Computed values

rigid-ion Morse (force field) predicts that BaSrTi2O6 [P4mm] (+2% biaxial strain in the (110) plane, other dimensions held) (remark: doubtful) has an energy relative to the unstrained structure of 11.80 meV/atom and a mean in-plane stress (negative in compression) of 7.239 GPa.
RPBE+D3 gives Mg2Zn4Se3Te3 [P3m1] a calculated smallest valence-to-conduction band gap at the same k-point of 0.800 eV.
rigid-ion Morse (force field) gives rutile GeO2 [P42/mnm] (+0.8% uniaxial strain along [100]) an energy relative to the unstrained structure of 0.623 meV/atom and an axial stress under uniaxial loading (tensile positive) of 2.649 GPa.
DFT (r2SCAN) predicts that orthorhombic MgZnSn$_4$O$_{10}$ [Amm2] ((001)-plane biaxial strain: +2%) has a distance from Zn to its farthest first-shell neighbor of 2.386 angstrom and a relative change in the (001) interplanar spacing of -1.493 %.
DFT (PBE) gives YMn4Al8 [I4/mmm] a maximum local spin moment of 1.810 μ_B.
DFT (r2SCAN) predicts that trigonal FeCoNi [P3m1] (uniaxial strain ε = +1.5% along [0001]) has an electronic density of states near the Fermi level (within about 0.2 eV) of 0.946 states/eV per atom, a mean Fermi speed of 3.175 10⁵ m/s, a spin polarization P close to the Fermi level of -71.75 % and a maximum local spin moment of 2.774 μ_B.
DFT (PBEsol) predicts that orthorhombic BaCaZr$_2$O$_6$ [Amm2] (remark: doubtful) has a hole effective mass (harmonic mean over directions) of 1.824 m0.
DFT (PBEsol) predicts that cubic Li$_2$LaPb [Fm-3m] has an electronic density of states near the Fermi level (within about 0.2 eV) of 0.384 states/eV per atom, a mean Fermi speed of 5.942 10⁵ m/s, a G$_{Hill}$ of 29.60 GPa, an E$_{Hill}$ of 72.03 GPa, an elastic stiffness constant C$_{11}$ of 82.77 GPa and an elastic stiffness constant C$_{12}$ of 22.15 GPa.
DFT (PBE) gives ZnGeN2 [P3m1] (+0.8% uniaxial strain along [11-20]) a volume per atom of 12 A^3/atom. When unstrained ZnGeN2 (Pna21) is measured, the volume is 11.40 Å³/atom (diffraction).
DFT (PBEsol) gives tetragonal CoAgAl$_2$ [P4/mmm] (ferromagnetic order) an E$_{form}$ of -0.4 eV per atom.
DFT (PBEsol) gives monoclinic KLaSiS$_4$ [P2$_1$/m] (uniaxial strain ε = -1% along [100]) an energy relative to the unstrained structure of 0.318 meV/atom and an axial stress under uniaxial loading (tensile positive) of -0.357 GPa.
PBE+D3(BJ) gives AuGaF4 [Cmmm] a unit cell dimension a of 7.661 angstrom, a c-axis length of 2.980 angstrom and a volumetric mass density of 6.248 g/cc.